HSE06 run on BSO4F (P3) finished: theoretical VBM–CBM gap = 9.0 eV
HSE06 run on Si3P4 (P21/m) finished: theoretical VBM–CBM gap = 1.5 eV
HSE06 run on Be2PoTe (I-42d) finished: theoretical VBM–CBM gap = 2.3 eV
HSE06 run on CuAu2TaTe4 (P3_1) finished: theoretical VBM–CBM gap = 1.8 eV
PBEsol run on LuNi2Cu2Be (Cmmm) finished: theoretical VBM–CBM gap = 0.0 eV
HSE06 run on TbB3O6 (terbium metaborate) (C2/c) (remark: 4f levels left out) finished: theoretical VBM–CBM gap = 7.5 eV
r²SCANh run on Rb2LiTaO4 (Cmc2_1) finished: theoretical VBM–CBM gap = 5.3 eV
HSE06+D3 run on BiSbSe3 (Pnma) finished: theoretical VBM–CBM gap = 1.2 eV
HSE06 run on Rb2TiTe5 (I4/mcm) finished: theoretical VBM–CBM gap = 1.4 eV
r²SCAN+U run on RhVO4 (P21), no spin finished: theoretical VBM–CBM gap = 0.7 eV
HSE06 run on ScZr2N3F2 (Cmcm) finished: theoretical VBM–CBM gap = 2.7 eV
r²SCAN+rVV10 run on Ag3PS4 (I-42m) finished: theoretical VBM–CBM gap = 1.4 eV; vs experiment: Ag3PS4 (Pmn21): optical gap = 2.43 eV (at room temperature, by diffuse reflectance)
r²SCAN+rVV10 run on CsRbTlAsTe3 (P2_13) finished: theoretical VBM–CBM gap = 1.4 eV
r2SCAN run on VCrB2 (Amm2) finished: theoretical VBM–CBM gap = 0.0 eV
HSE06 run on OsBeGe (Fdd2) finished: theoretical VBM–CBM gap = 1.6 eV
HSE06 run on Ba3Ir2O9 (R-3c) finished: theoretical VBM–CBM gap = 2.4 eV